Computed values

With HSE, we obtain for Cs2AgCoI4Cl2 (space group C2/m) a crystallographic density D_x of 4.396 g/cm³, an average nearest-neighbor distance ⟨d_NN⟩ of 2.724 angstrom, a lattice parameter a of 13.78 angstrom, a b of 7.909 angstrom, a lattice parameter c of 7.104 angstrom and a conventional-cell β of 99.46 °.
With SevenNet-l3i5 (machine-learned potential), we obtain for a (101)-oriented surface of tetragonal Ti2TaCo3 (space group P4/mmm) (11.0 Å thick layer) a surface energy per unit area of 1.65 J/m^2.
With HSE12, we obtain for the (11-20) surface of K4ZnSb2 (space group R-3m) (14.8 Å film) a theoretical smallest direct gap of 1.189 eV.
With GGA-PBEsol, we obtain for LaIrAuGa2 (space group P4/nmm) a min. optical phonon freq. at Γ (imag. as negative) of 40.31 cm^-1.
Calculations on a (100)-oriented surface of tetragonal Cu3Sn (space group I4/mmm) (9.6 Å thick layer) with r²SCAN yield a theoretical VBM–CBM gap of 0.00 eV. Experimentally, bulk Cu3Sn (Cmcm) has a band gap of 0 eV (metallic, no gap).
Calculations on orthorhombic Ti3Ru (space group Cmcm) with GGA-PBEsol yield an elastic-constant Debye temperature T_D of 401.5 K.
With GGA-PBEsol, we obtain for the (001) surface of Gd2S3 (space group Pnma) (22.6 Å film) an electron affinity (EA) of 3.68 eV.
Calculations on orthorhombic Ag3Cu4 (space group Fmmm) with r²SCAN (remark: doubtful) yield a mean density of states in a window of roughly ±0.4 eV centred on E_F of 0.297 states/eV per atom.
Calculations on a (100)-oriented surface of tetragonal SrAuCuSi2 (space group I-4m2) (4.2 Å thick layer) with r²SCAN yield a surface energy per unit area of 1.00 J/m^2.
Calculations on a (100)-oriented surface of tetragonal NaMg2InSe4 (space group I-42m) (12.5 Å thick layer) with r2SCAN+D3(BJ) yield a VBM depth below vacuum of 5.75 eV.
Calculations on In3AlAs2Sb2 (space group Fmm2) with rev-vdW-DF2 (remark: doubtful: the k-points may have missed a band edge, or a crossing of bands) yield a theoretical HOMO-LUMO energy gap ΔE_HL of 0.040 eV.
With r²SCAN, we obtain for orthorhombic MgCu2SiS2Se2 (space group Fmm2) a m_e* of 0.23 mₑ.
With PBEsol+D3(BJ), we obtain for a (100)-oriented surface of orthorhombic In2S3 (indium sulfide) (space group Imm2) (11.8 Å thick layer) a VBM depth below vacuum of 6.38 eV.
With PET-OMAD-S (machine-learned potential), we obtain for monoclinic YAu8Al2 (space group C2/m) a G_VRH of 21.48 GPa, a modulus of elasticity (Hill average) of 60.71 GPa, a Poisson's ratio ν_H in the Hill approximation of 0.413, a longitudinal wave speed c_L in a polycrystal of 3.140 km/s, a speed of sound (shear waves, polycrystal) of 1.208 km/s and an elastic-constant Debye temperature T_D of 156.7 K.
Calculations on Ag substituting for Zn (site 3 of 5) in MgZn5O6 (space group Pm) (1 in 10) with PBEsol+D3(BJ) yield a net μ_spin per cell of 0.996 Bohr magnetons and a largest atomic spin magnetic moment of 0.287 Bohr magnetons.
Calculations on Ca substituting for Mo in MoAs2 (space group C2/m) (1 in 12) with PET-OMat-S (machine-learned potential) yield a substitution energy E_sub of 0.48 eV.
Calculations on orthorhombic PtB (platinum monoboride) (space group Fmmm) with GGA-PBEsol yield a R at 589 nm of 42.83 %, an index of refraction n for 589 nm light of 4.064, an imaginary part of the refractive index at 589 nm of 1.670 and an imaginary part of the refractive index at 193 nm of 1.810.
Calculations on a (11-20)-oriented surface of rhombohedral Pb2Cd2SnSe5 (space group R-3m) (4.2 Å thick layer) with DFT-LDA yield a VBM depth below vacuum of 5.04 eV.
With r²SCAN, we obtain for a Mn_Nb center (site 2 of 2) in niobium trisulfide-I (space group P-1) (1/8 substitution) a net μ_spin per cell of 4 Bohr magnetons and a largest atomic spin magnetic moment of 3.853 Bohr magnetons.
With HSE, we obtain for a (010)-oriented surface of monoclinic Sn2Si5C (space group Cm) (7.7 Å thick layer) a VBM depth below vacuum of 4.99 eV.
With r²SCAN, we obtain for a neutral Va_Al center (next to 6 Al, 1 Pt and 7 Rh) in orthorhombic Rh5PtAl6 (space group Cmmm) (cell size N_atoms = 36) a mean density of states in a window of roughly ±0.4 eV centred on E_F of 0.267 states/eV per atom.
Calculations on S substituting for Cl (site 2 of 3) in La4InCl5 (space group P-1) (1 in 20) with HSE yield a mean density of states in a window of roughly ±0.4 eV centred on E_F of 0.318 states/eV per atom.
Calculations on a Bi_Nb center in monoclinic Ba2LaNbO6 (space group C2/m) (1/4 substitution) with HSE yield a theoretical largest gap near E_F of 4.074 eV and a theoretical HOMO-LUMO energy gap ΔE_HL of 4.074 eV.
With WC, we obtain for a Sb_Sn center (site 4 of 4) in monoclinic Ag9Cu3Sn4 (space group Pm) (1/8 substitution) a mean density of states in a window of roughly ±0.4 eV centred on E_F of 0.279 states/eV per atom.
Calculations on a (010)-oriented surface of monoclinic InBiS2 (space group C2/m) (5.6 Å thick layer) with HSE yield a VBM depth below vacuum of 5.48 eV.
With r²SCAN, we obtain for a Si_N center (next to 3 In and 3 Sc) in monoclinic ScInN2 (space group C2/c) (1/16 substitution) a lattice parameter a of 11.39 angstrom, a b of 6.532 angstrom, a lattice parameter c of 5.734 angstrom, a ⟨d⟩ from the doped site to its 6 NNs of 2.491 angstrom and a relative variation of the volume per atom of 4.939 %.
With r²SCAN, we obtain for a Br_N center in cubic InN (indium nitride) (space group F-43m) (1/16 substitution) (remark: doubtful: the moment doesn't fit the electron count, so bands are partly filled on this k-mesh) a net μ_spin per cell of 0.573 Bohr magnetons and a largest atomic spin magnetic moment of 0.022 Bohr magnetons.
Calculations on tetragonal Ti2IrGe2 (space group P4/mnc) with GGA-PBEsol yield a volume of 15.0 Å^3/atom.
With HSE, we obtain for a (110)-oriented surface of tetragonal Y5InAl4 (space group P4/mmm) (7.6 Å thick layer) a work function Φ of 3.71 eV.
Calculations on a (10-10)-oriented surface of hexagonal Y2Co3Ge (space group P63/mmc) (13.4 Å thick layer) with GGA-PBEsol yield a surface energy per unit area of 1.73 J/m^2.
Calculations on a neutral Va_Au center in orthorhombic Rb4AuBr3 (space group Cmmm) (cell size N_atoms = 32) with r2SCAN+rVV10 yield a net μ_spin per cell of 1 Bohr magnetons and a largest atomic spin magnetic moment of 0.022 Bohr magnetons.
With HLE17, we obtain for a (001)-oriented surface of orthorhombic TaCuGe (space group Pnma) (14.7 Å thick layer) a mean density of states in a window of roughly ±0.2 eV centred on E_F of 0.403 states/eV per atom.